{"formula": "β-Si3N4", "sg": "P63/m", "case": "As on Si's site, net spin 1 μB at charge -4 and 0 μB at charge -5", "xc": "DD-r2SCAN", "remark": "it has rearranged away from the named sites; one charge is never the lowest (negative U); an unsure charge correction", "generalized coordinate change ΔQ, charge states -4/-5 [amu^½ Å]": 2.55, "maximum atomic displacement between charge states -4 and -5 [Å]": 0.22}
{"formula": "Ru(0001)-p(2×2)-O (θ = 1/4, hcp sites)", "case": "C atom (bonded to H, 2 C and Ru; one of 9 alike) of intact adsorbed RuCp2, coverage 0.99 per nm²", "xc": "r2SCAN on r2SCAN+rVV10 geometries", "remark": "the hole is probably overscreened in this small cell; a charge-transfer final state, so the main line may lie higher", "Bader charge on core-ionised C, counting the hole's positive charge [e]": -1.22, "change in adsorbate Bader electron population from the ground state to the core-hole state (overestimates electron transfer)": 0.48}
{"formula": "missing oxygen atom in amorphous In-Ga-Zn oxide with In, Ga and Zn in the atomic ratio 10:1:1", "case": "177-atom sample no. 1", "xc": "HISS", "remark": "a learned potential made the glass; not checked against measurements", "E_C − ε(+2/0) with each charge state at its lowest-energy site [eV]": -0.25}
{"formula": "cubic NiAl (nickel monoaluminide)", "sg": "Pm-3m", "case": "(210) surface plane, unreconstructed, vicinal to (110), second lowest-energy edge termination in PBEsol at midway chemical potentials, whose least coordinated atom is Ni with 8 neighbours, with 0.5 fewer Al atoms per period than the crystal and its terraces would have", "xc": "RPBE on rescaled PBEsol geometries", "remark": "not checked against measurements", "work function [eV]": 4.40, "experimental value": "NiAl (Pm-3m): work function = 4.8 eV (single crystal, (110) face)"}
{"formula": "reaction intermediate of RhCl(PF3)2 + BH3 → RhH(PF3)2 + BH2Cl (ligand exchange, gas phase)", "case": "singlet, with both the old and the new bonds", "xc": "r2SCAN-D4//ωB97X-D3(BJ)", "remark": "not checked against measurements", "H(298 K) − ΣH(free reactants, 298 K) [kJ mol⁻¹]": -177.1}
{"formula": "bond scission of adsorbed CH3C(O)CHC(CH2)O that gives CH2C(O)CHC(CH2)O* and H* on molybdenum (321)", "xc": "rev-vdW-DF2", "d_TS(C-H), breaking bond [Å]": 1.46, "rigid-slab imaginary frequency at the first-order saddle point, given as a positive number [1/cm]": 841, "net Bader charge on the adsorbate in the activated complex [e]": -1.93, "E_ZPE(TS) − E_ZPE(IS) [eV]": -0.12}
{"formula": "3C-SiC (F-43m) with Bi on 6.25% of the Si sites (3.0×10²¹ cm⁻³)", "case": "periodic array of neutral dopants, at the undoped r2SCAN lattice, no spin-orbit coupling", "xc": "LAK on r2SCAN geometries", "remark": "the same calculation in HSE06 missed its lab check", "Drude effective mass of the dopant-free host with as many conduction electrons, modelled with rigid bands [m_0]": 0.419, "rigid-band unscreened plasma energy of the pristine host at equal electron density [eV]": 3.15}
{"formula": "zinc-blende InP", "sg": "F-43m", "case": "Fe on In's site, net spin 5 μB at charge 0 and 4 μB at charge -1", "xc": "HSE", "remark": "this level is far from its measurements; such barriers missed their lab check, and real ones can be far lower", "classical activation energy for electron capture at charge 0, from the CC diagram [eV]": 0.88, "Marcus barrier for electron capture in charge state 0 [eV]": 0.85, "classical hole trapping barrier from configuration-coordinate potential energy curves, defect charge -1 before capture [eV]": 0.46, "Marcus barrier for hole capture in charge state -1 [eV]": 0.44}
{"formula": "P6₃mc phase of ZnO with 2.08% of its zinc atoms replaced by antimony (8.8×10²⁰ cm⁻³)", "case": "periodic array of neutral dopants, at the undoped r2SCAN lattice, site symmetry 3m, no spin-orbit coupling", "xc": "HSE06 on r2SCAN geometries", "remark": "not checked against measurements; another form is close in energy, and other methods may prefer it", "mean energy of the Sb p level in the conduction band (above the valence band edge) [eV]": 4.56, "bottom of the Sb p level in the conduction band (above the valence band edge) [eV]": 4.48, "top of the Sb p level in the conduction band (above the valence band edge) [eV]": 4.64, "filling of the Sb p level in the conduction band [%]": 0.0, "share on Sb of the Sb p level in the conduction band [%]": 34}
{"formula": "β-Ga2O3 (C2/m) with H on 2.78% of the O sites (1.6×10²¹ cm⁻³)", "case": "periodic array of neutral dopants, site beside 3 Ga (1 of them tetrahedral), at the undoped r2SCAN lattice, site symmetry m, no spin-orbit coupling", "xc": "r²SCAN", "remark": "the same calculation in HSE06 missed its lab check; another form is close in energy, and other methods may prefer it", "calculated carrier-induced bandgap shift at matched electron density (undoped host, uniform neutralising background) [eV]": -0.020, "blue shift of the absorption edge of the undoped host at the same electron concentration in jellium [eV]": 1.356, "optical effective mass m*_opt of the dopant-free host with as many extra electrons and a uniform neutralizing background [m_0]": 0.483, "unscreened plasma energy ħω_p of the undoped host at the same electron density in jellium [eV]": 2.13}
{"formula": "hexagonal Co (cobalt metal)", "sg": "P6_3/mmc", "case": "(0001) cleavage through a layer of interstitial C, 4.78 C per nm² or 1 per 4 primitive cells of the plane, neutral cell, cut between atomic planes 1.98 Å apart, with C on the relaxed surface after cleaving", "xc": "GGA-PBEsol", "net Bader charge of carbon [e]": -0.56, "nearest C–Co separation [Å]": 1.759, "vertical position of C with respect to the outermost host atom (positive outward) [Å]": 0.96, "μ(C) [μB]": 0.12}
{"formula": "glassy TiSi2O6", "case": "one H2 molecule", "xc": "r2SCAN+rVV10", "remark": "not checked against measurements; a learned potential made the glass; in some cells counted from a lower form of the glass", "diffusion energy barrier ΔE_diff (top of the easiest pathway through the glass, with the lowest-energy site as zero), median value for 5 cells [eV]": 0.48, "diffusion activation barrier E_D with zero-point vibrational energy (deepest well to the highest point on the easiest path through the amorphous matrix, median for 5 cells) [eV]": 0.54}